Formula, Space group, Case, Method, Remark, Result, lab value
half-Heusler ScRhTe, -, -, RPA@r2SCAN, -, ΔHf -1.1 eV per atom, -
Na₃Sr₃AsSb₂, #189, -, DFT-HSE06, -, computed bandgap energy 1.6 eV, -
La-Sc-Zn compound LaSc₂Zn, #123, -, DFT-r2SCAN, -, "density of states within about 0.2 eV of the Fermi energy 1.179 states/eV per atom; directionally averaged bare plasma frequency 3.715 eV; ab-plane unscreened plasma frequency 4.082 eV; bare c-axis plasma frequency ωp,c 2.843 eV; orientationally averaged ρλ figure of merit 13.54 10⁻¹⁶ Ω m²; bulk resistivity × MFP, basal plane 11.92 10⁻¹⁶ Ω m²", -
LiIrTe2, P63/mmc, -, DSH, -, computed bandgap energy 0.8 eV, -
wurtzite gallium arsenide, #186, "+3% biaxial strain in the (11-20) plane, other dimensions held", DFT-PBEsol, without LO-TO splitting, ω_max(Γ) 251 cm-1, "GaAs (P63mc): highest zone-centre phonon = 267 cm⁻¹ (nanostructure, Raman scattering at room temperature)"
cesium tin mercury bromide Cs₂SnHgBr₆, #148, +3.6% biaxial strain in the (0001) plane, evGW0@r2SCAN, -, computed bandgap energy 1.4 eV, -
MnSnF6, Fm-3m, -, DFT-r2SCAN, not the ground state; doubtful, directionally averaged hole effective mass (harmonic mean) 2.048 mₑ, -
sodium silver copper selenide Na₂AgCuSe₂, #187, -, DFT-PBEsol, -, compression modulus 39 GPa, -